At the r²SCAN0 level, hexagonal close-packed thulium shows a K0 of 49 GPa. When it is measured, the bulk modulus is 44.5 GPa (CRC handbook value). At the BLYP, Reuss's bound, as under hydrostatic pressure level, cerium orthophosphate (space group P21/c) shows a K0 of 94 GPa. In the lab, CePO4 (P21/c) shows a bulk modulus of 121 GPa (polycrystal). At the SCAN level, hübnerite (manganese(II) tungstate) shows a K0 of 143 GPa. In the lab, it shows a bulk modulus of 131 GPa (single crystal, high-pressure single-crystal diffraction of Macavei and Schulz). According to r²SCANh, wurtzite CdSe (space group P63mc) has a K0 of 53 GPa. In experiments on CdSe (P63mc), the bulk modulus is 53 GPa (wurtzite). At the r²SCAN+rVV10 level, the cerium rhodium arsenide CeRhAs (space group Pnma) shows a K0 of 108 GPa. As measured, CeRhAs (Pnma) has a bulk modulus of 70 GPa (250 K, synchrotron powder XRD in a diamond anvil cell to 2.5 GPa). At the LAK level, ErPdBi (space group F-43m) shows a K0 of 76 GPa. At the r²SCAN+D4 level, hexagonal close-packed lutecium shows a K0 of 49 GPa. In the lab, it shows a bulk modulus of 47.6 GPa (hcp). According to GGA-PBEsol, calcium subnitride (space group R-3m) has a K0 of 36 GPa. As measured, it has a bulk modulus of 48.9 GPa (powder, synchrotron XRD in a diamond anvil cell without pressure medium).